Crystal & Space group & Method & Remark & Theoretical E_gap [eV] & experiment \\
\hline
CuAlCl4 & P-42c, No. 112 & rev-vdW-DF2 & - & 2.6 & optical gap = 4.3 eV (powder, diffuse reflectance edge) \\
K2Li2SiSe4 & P2/c & HSE06 & - & 3.5 & - \\
NiCrO4 & P2/c, No. 13 & HSE06 & - & 1.1 & - \\
Na2LiGaF6 & R3, No. 146 & HSE06 & - & 8.8 & - \\
zuktamrurite (FeP2) & - & HSE06 & - & 1.6 & band gap = 0.37 eV \\
PbY4Ge3O14 & R-3m, No. 166 & DD-r2SCANH with spin-orbit coupling & - & 4.8 & - \\
SrGeSeS & P2_1/c, No. 14 & HSE06 & - & 2.2 & - \\
TbBiNb2O8 & C2, No. 5 & HSE06 & 4f levels left out & 4.0 & - \\
LiScCu2Al4 & I4/mmm, No. 139 & r2SCAN & - & 0.0 & - \\
AsOCl & P21/c & r2SCAN+D4 & - & 2.9 & - \\
TlF & Pbcm, No. 57 & G0W0 with spin-orbit coupling & - & 4.6 & - \\
BiMg2VO6 & Cmcm, No. 63 & HSE06 & - & 4.7 & - \\
CsNb2HO5 & P2, No. 3 & HSE06 & - & 2.9 & - \\
Ga(NH2)F2 & C2/m, No. 12 & HSE06+D3 & - & 6.5 & - \\
MgAlP8 & P-1 & r2SCAN & - & 0.0 & - \\
La2W3O12 & Pbcn & HSE06 & - & 6.2 & - \\